At the r²SCAN level, a random alloy of Mn3Ni0.25Cu0.75N [Pm-3m] shows a volume of 12 Å³/atom.
At the r²SCAN level, a random alloy of Rh0.5Hf0.5Sn [P213] (remark: The cell didn't keep the structure that is given, since its atoms moved up to 1.2 Å from their sites and it was strained by 5%, so its values are those of a distorted form) shows a volume of 21 Å³/atom.
At the r2SCAN+rVV10 level, a random substitutional alloy of CdSnxSi1−xAs2 (x = 0.1) [I-42d, tetragonal] shows a volume of 24 Å³/atom.
At the r²SCAN level, tetragonal Mg6CrVO8 [P4/mmm, tetragonal] shows a volume of 10 Å³/atom.
According to r2SCAN+rVV10, triclinic Si2Te2I [P-1, triclinic] has a volume of 35 Å³/atom.
According to r²SCAN, rhombohedral Mg3TeO6 [R-3, rhombohedral] has a volume of 11 Å³/atom.
According to r²SCAN, 3C-GaP has a volume of 20 Å³/atom. Experiment gives it a volume of 20.24 Å³/atom (diffraction).
According to r2SCAN+rVV10, SrSn2P2 [R-3m] has a volume of 26 Å³/atom.
According to r²SCAN, Sc4S3 [Cmmm] has a volume of 19 Å³/atom.
According to r2SCAN+rVV10, hexagonal BaTaSe3 [P63/mmc, hexagonal] has a volume of 26 Å³/atom.
At the r²SCAN level, a random substitutional alloy of Al3.5Co0.5C3 [R-3m, rhombohedral] shows a volume of 11 Å³/atom.
At the r2SCAN+U level, a random alloy of Y2MoTiO7 [I41/a] shows a volume of 12 Å³/atom.
According to r²SCAN, a random substitutional alloy of (LuxSc1−x)2Si2O7 (x = 0.75) [C2/m, monoclinic] has a volume of 12 Å³/atom.
According to r²SCAN, rhombohedral YFe2O4 [R-3m, rhombohedral] has a volume of 12 Å³/atom.
According to r²SCAN, a random substitutional alloy of V1.5Fe1.5Se4 [C2/m, monoclinic] has a volume of 19 Å³/atom.
At the r²SCAN level, a random alloy of Nb3Te0.75Sn0.25 [Pm-3n] shows a volume of 18 Å³/atom.